Computed values

## LiPt2 (space group Fd-3m)
r2SCAN meta-GGA results
average DOS within approximately ±0.2 eV of the Fermi level: 0.353 states/eV per atom

## strontium zinc oxide (space group Pnma, #62)
DFT (PBE) results
remark: doubtful: it includes the strain energy of another functional's geometry
E_f: -2.06 eV atom⁻¹

## ordered NiGe0.25Si0.75 (space group Pm, #6), at a pressure of 16 GPa
RPBE results
density of states at the Fermi level: 0.247 states/eV per atom

## berlinite (aluminium phosphate)
SevenNet-0 (machine-learned potential) results
volume per atom: 13.8 Å³ per atom
lab value: volume = 12.86 Å³/atom (diffraction)

## ordered PbS0.75Se0.25 (space group C2/m, #12)
SevenNet-l3i5 (machine-learned potential) results
frequency of the lowest Γ-point optical mode (negative values denote imaginary frequencies): 23.10 cm-1

## V3WSi2Ge2 (space group Pm, #6)
SevenNet-0 (machine-learned potential) results
remark: doubtful: it relaxed to a cell whose proportions differ from the given one's by over 8%
volume per atom: 14.6 Å³ per atom

## Li2TaNbO6 (space group R3)
TPSS results
remark: doubtful
average electron effective mass: 1.38 mₑ

## MgS (space group P63mc), -1.5% biaxial strain in the (0001) plane
PET-MAD-S 1.6 (machine-learned potential) results
volume per atom: 22.3 Å³ per atom
lab value: unstrained MgS (Fm-3m): volume = 17.61 Å³/atom (diffraction)

## Hg3Cd3SSe5 (space group P3m1, #156)
DFT (PBE) results
B_0: 44 GPa

## ordered Sn0.5Ge0.5SSe (space group Pm, #6), ε = +2.4% along [001], all other strain components zero
B3LYP results
calculated lowest direct bandgap: 1.554 eV

## Ca4PSbO (space group I4mm, #107), using the Ca4AsSbO cell parameters
DFT (PBEsol) results
calculated band gap: 1.10 eV

## cubic perovskite strontium cobaltite, (001) in-plane biaxial strain of -1.6%
DFT (PBE) results
net spin moment: 0.52 μ_B/atom
lab value: unstrained SrCoO3 (cubic perovskite, Pm-3m): saturation moment per atom = 0.5 μB

## Ru2TaTi (space group Fm-3m, #225), at a pressure of 3 GPa
r2SCAN meta-GGA results
remark: without LO-TO splitting
highest Γ-point phonon frequency: 228 cm-1

## W2SSe3 (space group P2/m)
PBE+D3(BJ) results
unit cell dimension a: 5.621 Å
b-axis lattice constant: 3.249 Å
c-axis length: 12.66 Å
calculated density: 9.148 g cm⁻³
⟨d_NN⟩: 2.470 Å
angle between the a and c axes of the conventional cell: 90.51 °

## WTi (space group Pm-3m, #221), uniaxial [111] strain of +1.2%
EAM (force field) results
volume per atom: 16.7 Å³ per atom

## Sr3Ni6P2As4 (space group Immm)
DFT (PBE) results
unit cell dimension a: 4.061 Å
b-axis lattice constant: 10.53 Å
c-axis length: 12.29 Å

## HfGeSi2O8 (space group I-4m2, #119), (001) in-plane biaxial strain of -1%
DFT (PBEsol) results
volume per atom: 10.1 Å³ per atom

## AuNaCl2 (space group P4/mmm, #123)
SevenNet-0 (machine-learned potential) results
E_f: -0.94 eV atom⁻¹

## ordered TiTa0.5Nb0.5N2 (space group R3m, #160), (0001) in-plane biaxial strain of -1.6%
r2SCAN meta-GGA results
unit cell dimension a: 2.994 Å
c-axis length: 30.86 Å
calculated density: 8.852 g cm⁻³
⟨d_NN⟩: 2.134 Å
shortest bond length from Ta to its first coordination sphere: 2.174 Å
distance from Ta to its farthest first-shell neighbor: 2.180 Å

## ordered W0.75Mo0.25O3 (space group P4, #75), (001) in-plane biaxial strain of -1%
PET-OMAD-S (machine-learned potential) results
volume per atom: 13.4 Å³ per atom

## Ba2SrVO5 (space group I4/mcm)
r2SCAN meta-GGA results
maximum atom-resolved spin moment: 0.900 μB

## Zn2Cd3MgO6 (space group P3m1, #156)
DFT (PBEsol) results
volume per atom: 14.0 Å³ per atom

## Nb3AsP2 (space group Imm2, #44), uniaxial [100] strain of +2%
DFT (PBE) results
total energy per atom referenced to zero strain: 4.468 meV per atom
axial stress under uniaxial loading (tensile positive): 4.361 GPa

## ordered Rb0.5K0.5MnF4 (space group C2/m, #12)
r2SCAN meta-GGA results
maximum atom-resolved spin moment: 3.770 μB